Calculated properties

Q: What does SevenNet-l3i5 (machine-learned potential) give for rhombohedral CsK2Au3Bi2 (#166)?
A: The C44 is 7.60 GPa, the Poisson's ratio (Voigt–Reuss–Hill average) is 0.334, the polycrystalline longitudinal elastic wave velocity v_l is 1.549 km s⁻¹, the speed of sound (shear waves, polycrystal) is 0.773 km s⁻¹ and the Debye temperature from elastic constants is 79.14 K.

Q: What does Stillinger-Weber (force field) give for tetragonal Hg5S4Te (#82)?
A: The C44 is 26.28 GPa, the Poisson's ratio (Voigt–Reuss–Hill average) is 0.345, the polycrystalline longitudinal elastic wave velocity v_l is 3.405 km s⁻¹, the speed of sound (shear waves, polycrystal) is 1.658 km s⁻¹ and the Debye temperature from elastic constants is 185.7 K.

Task: estimate the SevenNet-0 (machine-learned potential) result for rhombohedral Sr3In4O9 (#146).
Answer: C44 28.60 GPa, Poisson's ratio (Voigt–Reuss–Hill average) 0.342, polycrystalline longitudinal elastic wave velocity v_l 5.401 km s⁻¹, speed of sound (shear waves, polycrystal) 2.649 km s⁻¹ and Debye temperature from elastic constants 357.2 K

Q: What does PET-OMat-S (machine-learned potential) give for tetragonal TaNbPd2 (#123)?
A: The C44 is 111.0 GPa and the Poisson's ratio (Voigt–Reuss–Hill average) is 0.317.

Task: estimate the SevenNet-0 (machine-learned potential) result for Pd3Ni3GeSi2 (P-6).
Answer: C44 48.26 GPa, Poisson's ratio (Voigt–Reuss–Hill average) 0.391, polycrystalline longitudinal elastic wave velocity v_l 5.140 km s⁻¹, speed of sound (shear waves, polycrystal) 2.177 km s⁻¹ and Debye temperature from elastic constants 311.1 K

Task: estimate the PET-OMat-S (machine-learned potential) result for rhombohedral HgSbAs (#160) (remark: doubtful: it relaxed to a cell whose proportions differ from the given one's by over 8%).
Answer: C44 6.47 GPa, Poisson's ratio (Voigt–Reuss–Hill average) 0.244, polycrystalline longitudinal elastic wave velocity v_l 1.937 km s⁻¹, speed of sound (shear waves, polycrystal) 1.126 km s⁻¹ and Debye temperature from elastic constants 118.7 K

Task: estimate the MACE-MPA-0 (machine-learned potential) result for hexagonal Nb4AlC2As (#187).
Answer: C44 105.8 GPa, Poisson's ratio (Voigt–Reuss–Hill average) 0.276, polycrystalline longitudinal elastic wave velocity v_l 6.445 km s⁻¹, speed of sound (shear waves, polycrystal) 3.584 km s⁻¹ and Debye temperature from elastic constants 484.8 K

Q: What does HISS give for cubic ScMnRhPt (#216)?
A: The C44 is 98.39 GPa, the largest atomic spin magnetic moment is 4.411 μB and the Poisson's ratio (Voigt–Reuss–Hill average) is 0.335.

Q: What does PET-MAD-S 1.6+D3(BJ) (machine-learned potential) give for rhombohedral In7AlP8 (#160)?
A: The C44 is 27.24 GPa, the Poisson's ratio (Voigt–Reuss–Hill average) is 0.301, the H_V (empirical estimate) is 4.734 GPa, the polycrystalline longitudinal elastic wave velocity v_l is 4.932 km s⁻¹, the speed of sound (shear waves, polycrystal) is 2.629 km s⁻¹ and the Debye temperature from elastic constants is 300.4 K.

Q: What does PET-OMat-S (machine-learned potential) give for Ru2Ni3Ag (P4/mmm)?
A: The C44 is 101.0 GPa, the Poisson's ratio (Voigt–Reuss–Hill average) is 0.307, the polycrystalline longitudinal elastic wave velocity v_l is 5.353 km s⁻¹, the speed of sound (shear waves, polycrystal) is 2.826 km s⁻¹ and the Debye temperature from elastic constants is 400.9 K.

Task: estimate the PET-MAD-S 1.6 (machine-learned potential) result for hexagonal HfTiCN (#187).
Answer: C44 111.8 GPa, Poisson's ratio (Voigt–Reuss–Hill average) 0.240, polycrystalline longitudinal elastic wave velocity v_l 6.702 km s⁻¹, speed of sound (shear waves, polycrystal) 3.920 km s⁻¹ and Debye temperature from elastic constants 582.9 K
Experimentally, HfTiCN (alloy, Fm-3m) has a Poisson's ratio of 0.21 (sound velocity).

Task: estimate the PET-OMAD-S (machine-learned potential) result for trigonal Ta2Zr2CN (#156).
Answer: C44 58.13 GPa, Poisson's ratio (Voigt–Reuss–Hill average) 0.308, polycrystalline longitudinal elastic wave velocity v_l 5.151 km s⁻¹, speed of sound (shear waves, polycrystal) 2.714 km s⁻¹ and Debye temperature from elastic constants 369.0 K